crystal & symmetry & case & functional & remark & result & experiment \\
\hline
alpha-quartz SiO2 & - & (0001) plane strained biaxially by -1.5% & r2SCAN+rVV10 & doubtful & orientationally averaged effective hole mass (harmonic average) 3.382 mₑ & - \\
TaRu & #123 & uniaxially strained by +2.4% along [100] & PET-OMAD-S (machine-learned potential) & - & volume 15.5 Å³/atom & unstrained TaRu (P4/mmm): volume 15.37 Å³/atom (diffraction) \\